Simulation summary

When YAc(BO3)2 in C2/c, no. 15 is calculated with hybrid DFT (HSE06), the calculated Eg (direct) is 6.74 eV, the calculated SOC-corrected band gap is 6.47 eV and the calculated direct gap Eg,dir with spin-orbit coupling included is 6.74 eV. We ran DFT (r2SCAN) on NiTeSe in Pmn21, no. 31 and found that its distance between the nearest nickel and selenium atoms is 2.55 Å and its distance between the nearest tellurium and selenium atoms is 2.61 Å. We ran r2SCAN shifted to the HSE06 gap on SrTeO4 in C2/c and found that its refractive index at 589 nm in a direction 45° from the a axis is 1.85, its index of refraction along b at a wavelength of 589 nm is 1.89 and its refractive index at 11° from [001] at a wavelength of 589 nm is 1.93. When MnPdRhO6 in P-31c, no. 163 is calculated with DFT (r2SCAN), the ħω_p is 0.65 eV, the Fermi velocity vF (rms) is 0.79 ×10⁵ m/s, the ρλ is 101 ×10⁻¹⁶ Ω m² and the spin polarisation of the current is 100 %. When Ba2AgS2I2 in I4/mmm, no. 139 is calculated with r2SCAN+rVV10, the Fermi-level density of states is 0.11 per eV per atom. When SrAl2Si2 in Pnma, no. 62 is calculated with hybrid DFT (HSE06), the calculated bandgap is 0.0 eV. We ran DFT (r2SCAN) on Sr2Pt5Ag5 in Pmmm, no. 47 and found that its distance between nearest platinum atoms is 2.72 Å, its distance between the nearest platinum and silver atoms is 2.75 Å, its distance between nearest silver atoms is 2.79 Å and its distance between the nearest strontium and silver atoms is 3.14 Å. We ran DFT (r2SCAN) on Mg6PdBi2 in P-62m, no. 189 and found that its volume-normalized absorption cross section of a small nanosphere in water (400–700 nm) is 15 μm²/μm³ and its volume-normalized absorption cross section of a small nanosphere in water (700–1350 nm) is 4.7 μm²/μm³. When BaAg2ThI8 in P-1, no. 2 is calculated with r2SCAN+rVV10, the distance between the nearest silver and iodine atoms is 2.77 Å, the distance between the nearest thorium and iodine atoms is 3.05 Å and the distance between the nearest barium and iodine atoms is 3.40 Å. We ran r2SCAN+rVV10 on HgAs2 in C2/m, no. 12 and found that its interband contribution to ε2 at 0.5 eV is 0.00, its interband contribution to ε2 at 0.75 eV is 0.00, its interband contribution to ε2 at 1 eV is 0.01, its interband contribution to ε2 at 1.25 eV is 1.6, its interband contribution to ε2 at 1.5 eV is 5.8 and its interband contribution to ε2 at 2 eV is 11. We ran r2SCAN+rVV10 on ordered K0.375Na0.625Cl in R-3m, no. 166 and found that its effective mass of holes in the a–b plane is 3.9 m₀ and its hole effective mass along c is 3.5 m₀. We ran hybrid DFT (HSE06) on Li4Sr3Sn2N6 in C2/m and found that its calculated Eg (direct) is 2.51 eV, its calculated SOC-corrected band gap is 2.51 eV and its calculated direct gap Eg,dir with spin-orbit coupling included is 2.51 eV. When Ra2AcIrO6 in C2/m, no. 12 is calculated with DFT (r2SCAN), the saturation magnetic polarisation Js is 0.14 T and the spin polarization P at the Fermi energy is -100 %. We ran r2SCAN+rVV10 on W2MoTe2Se4 in P3m1, no. 156 and found that its number of 5d electrons per tungsten atom in filled states is 5.1, its occupied W 5d band center relative to the valence band maximum is -2.91 eV, its number of 4d electrons per molybdenum atom in filled states is 5.2, its occupied Mo 4d band center relative to the valence band maximum is -3.29 eV, its number of 5s electrons per tellurium atom in filled states is 1.8 and its occupied Te 5s band center relative to the valence band maximum is -11.37 eV. We ran DFT (r2SCAN) on CaPd2Au in P4/mmm, no. 123 and found that its interband contribution to ε2 at 3 eV is 12 and its interband contribution to ε2 at 5 eV is 5.6. We ran DFT (r2SCAN) on MgAl2Si6O16 in P1, no. 1 and found that its bulk modulus divided by modulus of rigidity is 1.21, its speed of longitudinal sound waves is 5.86 km s⁻¹, its vt is 3.67 km s⁻¹, its mean sound velocity vm is 4.05 km s⁻¹, its Debye temperature θD is 502 K and its minimum lattice contribution to the thermal conductivity is 1.3 W/m·K. We ran DFT (r2SCAN) on TiW in I4/mmm, no. 139 and found that its unscreened plasma energy of the conduction electrons is 4.98 eV, its minimum principal-axis bare plasma energy ħω_p,min is 3.89 eV, its −Re(ε)/Im(ε) at a wavelength of 633 nm is 0.12, its solar absorptance of an opaque sample is 37 %, its T_vis of a 10 nm film is 25 % and its average interband ε₂ between 800 and 2500 nm is 52. When KNaHfF6 in P-31c, no. 163 is calculated with DFT (r2SCAN), the distance between the nearest hafnium and fluorine atoms is 2.01 Å, the distance between the nearest sodium and fluorine atoms is 2.29 Å and the distance between the nearest potassium and fluorine atoms is 2.68 Å. When VRh2Pt in P4/mmm is calculated with DFT (r2SCAN), the ħω_p is 5.01 eV, the Fermi velocity vF (rms) is 4.08 ×10⁵ m/s, the ρλ is 8.78 ×10⁻¹⁶ Ω m², the ωp,min is 4.92 eV, the maximum plasma frequency is 5.18 eV and the ρ × λ (best axis) is 8.22 ×10⁻¹⁶ Ω m². We ran r2SCAN+rVV10 on In4As3Te in I-42m, no. 121 and found that its L* value is 62, its colour parameter a* is -4, its yellowness (b*) is -8 and its chroma C* is 9. When GeHTe in P-1, no. 2 is calculated with r2SCAN+rVV10 shifted to the HSE06 gap, the a-axis refractive index at 589 nm is 2.64, the refractive index at 27° from [001] at a wavelength of 589 nm is 3.19 and the RI at 589 nm (vibration direction 22° from b) is 4.66. We ran DFT (r2SCAN) on YPd4Ga2Al in R-3m, no. 166 and found that its aluminum electric field gradient (Vzz) is -0.26 ×10²¹ V/m², its EFG asymmetry parameter η at the Al site is 0.00, its magnitude of the Al quadrupole coupling constant is 0.908 MHz and its highest ν_NQR(Al) is 0.272 MHz. We ran DFT (r2SCAN) on Ba2In4Ga3Ge in P-4m2, no. 115 and found that its average Bader volume per Ba atom is 28.4 Å3, its average Bader volume per In atom is 26.9 Å3, its average Bader volume per Ga atom is 24.7 Å3 and its average Bader volume per Ge atom is 26.5 Å3. In the lab, MnPS3 (monoclinic, C2/m) shows a band gap of 3.0 eV. We ran r2SCAN+rVV10 on manganese thiophosphate (MnPS3) in R-3, no. 148 and found that its calculated Eg (direct) is 2.02 eV. We ran r2SCAN+rVV10 on Rb3BiCl6 in P21/c, no. 14 and found that its volume per atom is 34 Å³/atom. When HgSiAsH in P3m1, no. 156 is calculated with r2SCAN+rVV10, the distance between the nearest silicon and hydrogen atoms is 1.49 Å, the distance between the nearest silicon and arsenic atoms is 2.35 Å and the distance between the nearest mercury and hydrogen atoms is 3.05 Å. When V4InAl in P4/mmm is calculated with DFT (r2SCAN), the number of 3p electrons per aluminum atom in filled states is 2.5 and the Al 3p-band center vs. EF (occupied states) is -2.72 eV. We ran DFT (r2SCAN) on La6Rh2PtN in R3, no. 146 and found that its nitrogen electric field gradient (Vzz) is -0.28 ×10²¹ V/m², its EFG asymmetry parameter η at the N site is 0.00, its magnitude of the N quadrupole coupling constant is 0.140 MHz and its highest ν_NQR(N) is 0.105 MHz. When CoInSn in Fddd, no. 70 is calculated with DFT (r2SCAN), the magnitude of the In quadrupole coupling constant is 314 MHz, the highest ν_NQR(In) is 47.8 MHz, the tin electric field gradient (Vzz) is -13.0 ×10²¹ V/m² and the EFG asymmetry parameter η at the Sn site is 0.03. In experiments on Mn2GeO4 (olivine, Pnma), the bulk modulus is 123 GPa (powder, 300 K, high-pressure synchrotron x-ray diffraction). When δ-manganese(II) orthogermanate is calculated with r2SCAN+U, the K0 is 183 GPa. We ran DFT (r2SCAN) on Ca2Ni4Ge3Sb in P-4m2 and found that its shear modulus is 39.3 GPa, its Young's modulus is 105 GPa, its Poisson's coefficient ν is 0.33, its mass density is 6.39 g/cm^3, its bulk modulus is 102 GPa and its Ranganathan–Ostoja-Starzewski anisotropy index is 0.22. When Fe3Se4 in C2/m is calculated with DFT (r2SCAN), the volume-normalized absorption cross section of a small nanosphere in water (400–700 nm) is 20 μm²/μm³ and the volume-normalized absorption cross section of a small nanosphere in water (700–1350 nm) is 6.4 μm²/μm³.